Computed values

| Formula | Symmetry | Case | Functional | Remark | Result | observed |
|---|---|---|---|---|---|---|
| AlPO4 (aluminium phosphate) | I-4 | - | SCAN | - | E_form -2.89 eV atom⁻¹ | AlPO4 (phase not stated): formation enthalpy = -1733.8 kJ/mol (single crystal, 298 K) |
| β-strontium aluminate | P63 | - | r2SCAN meta-GGA | - | atomic volume 13.7 A^3/atom | volume = 13.96 Å³/atom (diffraction) |
| Mn3FeRuW3O16 | C2 | - | r2SCAN+U | the magnetic order is undecided | site magnetic moment (max.) 4.11 μ_B; J_s 0.74 T | - |
| manganese tin sulfide (MnSnS2) | Pmn21 | - | r2SCAN+rVV10 | - | site magnetic moment (max.) 4.13 μ_B; J_s 0.00 T; energy of the lowest non-ferromagnetic order relative to the ferromagnetic state -189 meV per magnetic atom | - |
| copper manganese iron oxide (Cu4MnFeO6) | Cm | - | r2SCAN+U | - | spin-spiral energy gain over the lowest collinear state 0.0 meV per magnetic atom; spin-spiral rotation angle per unit length 0 ° per nm; canting angle from collinear alignment of the spin spiral's closest spins that rotate relative to each other 0.00 °; fraction of the spin-twist energy cost canceled by competing exchange interactions 45 % | - |
| mercury cadmium oxide (HgCdO2) | P21/c | (1 0 -1) surface | r2SCAN+rVV10 | - | valence band maximum below the vacuum level 5.35 eV | - |
| Bi2O3 | Pnma | - | r2SCAN meta-GGA | - | calculated direct band gap 3.28 eV | Bi2O3 (β, tetragonal, P-421c): band gap = 2.58 eV |
| calcium mercury oxide (CaHgO2) | R-3m | NM calculation | r2SCAN meta-GGA | - | atomic volume 17.2 A^3/atom | - |
| BaFe(AsO4)2 | C2/m | - | r2SCAN+U | - | density 4.60 g/cm^3; energy relative to the most stable decomposition products 65 meV per atom | - |
| zinc-blende SrO | F-43m | - | r2SCAN+rVV10 | - | density 3.99 g/cm^3; energy relative to the most stable decomposition products 243 meV per atom; atomization energy per atom 5.20 eV atom⁻¹ | SrO (cubic, Fm-3m): density = 4.99 g/cm³ (single crystal, 300 K), cohesive energy = 5.2008 eV per atom (0 K) |
| LiBaCl3 | Pnma | - | r2SCAN0 | - | calculated energy gap 8.18 eV | - |
| manganese gallium boride (Mn22GaB6) | F-43m | - | r2SCAN meta-GGA | - | site magnetic moment (max.) 3.51 μ_B; J_s 0.02 T; absolute value of the spin polarization at E_F 10 % | - |
| HgGe2Bi2 | Pm | - | r2SCAN+rVV10 | - | density 8.71 g/cm^3; energy relative to the most stable decomposition products 41 meV per atom; atomization energy per atom 2.75 eV atom⁻¹; N(E_F) 0.12 per eV per atom | - |
| BiHg3Se4I | P63mc | - | r2SCAN meta-GGA | - | bulk modulus B 21 GPa | - |
| NbSbSe4 | P3 | - | r2SCAN+rVV10 | - | density 5.70 g/cm^3; energy relative to the most stable decomposition products 42 meV per atom; atomization energy per atom 3.99 eV atom⁻¹; N(E_F) 0.24 per eV per atom | - |
| lutetium vanadium germanide (LuVGe) | I4/mmm | - | DFT (PBEsol) | - | bulk modulus B 113 GPa | - |
| InGa3O6 | Pna21 | - | r2SCAN meta-GGA | - | atomic volume 11.1 A^3/atom | - |
| ZrNb3Fe8 | P-4m2 | - | r2SCAN meta-GGA | - | bulk modulus B 164 GPa | - |
| Ni2Sb2Te5 | R-3m | - | r2SCAN+rVV10 | - | E_form -0.14 eV atom⁻¹ | - |
| Nb4C3N | R-3m | - | r2SCAN meta-GGA | - | density 7.89 g/cm^3; energy relative to the most stable decomposition products 19 meV per atom; atomization energy per atom 7.47 eV atom⁻¹; N(E_F) 0.27 per eV per atom | - |
| scandium aluminum nitride (Sc3AlN4) | P3m1 | - | r2SCAN meta-GGA | the magnetic order is undecided | site magnetic moment (max.) 0.29 μ_B; J_s 0.01 T; absolute value of the spin polarization at E_F 56 %; energy of the lowest non-ferromagnetic order relative to the ferromagnetic state 1 meV per magnetic atom | - |
| Al2Te2S | Cc | - | r2SCAN+rVV10 | - | E_form -0.76 eV atom⁻¹ | - |
| KSrTiRuO6 | Pmmm | - | r2SCAN meta-GGA | - | density 5.20 g/cm^3; energy relative to the most stable decomposition products 13 meV per atom; atomization energy per atom 5.50 eV atom⁻¹ | - |
| Y5Si3C | P63/mcm | - | r2SCAN+rVV10 | - | atomic volume 22.1 A^3/atom | - |